formula, symmetry, case, functional, remark, result, lab value
MgCdHgSe3, C2221, -, r2SCAN+D4, doubtful: it includes the strain energy of another functional's geometry, enthalpy of formation -0.81 eV atom⁻¹, -
HfInTi, P4/nmm, -, DFT (r2SCAN), -, D_calc 8.851 g/cm^3; average nearest-neighbour interatomic distance 2.887 Å; cell length a 4.127 Å; unit-cell parameter c 7.515 Å; Ti-site bond length averaged over the 9 nearest neighbours 3.013 Å, -
CH4N2Se, P-42_1m, ε_biax = +2% in the (001) plane, HSE06+D3, -, atomic volume 14.5 A^3/atom, -
C10H12N2, Cc, at a pressure of 1 GPa, r2SCAN+D3(BJ), -, atomic volume 8.1 A^3/atom, "C10H12N2 (Cc) at ambient pressure: volume = 8.86 Å³/atom (100 K, diffraction)"
Ge2LaMnTi, I-4m2, -, MACE-MPA-0 (machine-learned potential), -, atomic volume 19.8 A^3/atom, -
F6HfV, Fm-3m, -, PBEsol+SOC, -, net spin moment 0.37 Bohr magnetons per atom, -
Cd2Hg2STe3, P3m1, ε_biax = +1% in the (0001) plane, hybrid DFT (HSE06), -, atomic volume 33.3 A^3/atom, -
FeTa, Pm-3m, "two-up, two-down spin sequence", PBEsol+SOC, -, calculated E_gap 0.00 eV, -
GaMnRu2, R-3m, -, DFT-PBEsol, -, net spin moment 0.00 Bohr magnetons per atom, -
Al2BaO6Zr, R32, -, WC, -, directionally averaged hole effective mass (harmonic mean) 1.027 m_0, -
Cu4Cd2SiGeS8, Amm2, -, DFT-PBEsol, -, atomic volume 19.1 A^3/atom, -
CoPtCu5, R3m, "+2.4% biaxial strain in the (0001) plane, other dimensions held", DFT-PBEsol, -, net spin moment 0.22 Bohr magnetons per atom, -